SbAsS3 (space group Pmn21) / LDA (remark: doubtful: it includes the strain energy of another functional's geometry) / formation energy referenced to the Pnma phases of Sb2S3 and As2S3: 21.38 meV/atom
CHf4N3 (space group C2/m) / PET-OMat-S (machine-learned potential) / cell volume per atom: 11.9 Å^3/atom
Au7Rb4Sn2 (space group R-3m) / PBEsol / crystallographic density Dx: 8.404 g/cc / average nearest-neighbour interatomic distance: 2.917 Å / cell length a: 6.806 Å / c: 28.94 Å / average distance between Rb and its 17 nearest neighbours: 3.895 Å [experiment: a = 6.801, c = 29.09 Å (diffraction)]
Ge2PbSi (space group P3m1), (11-20)-oriented surface, 8.3-Å-thick slab / PBEsol / specific surface energy: 0.68 J m⁻²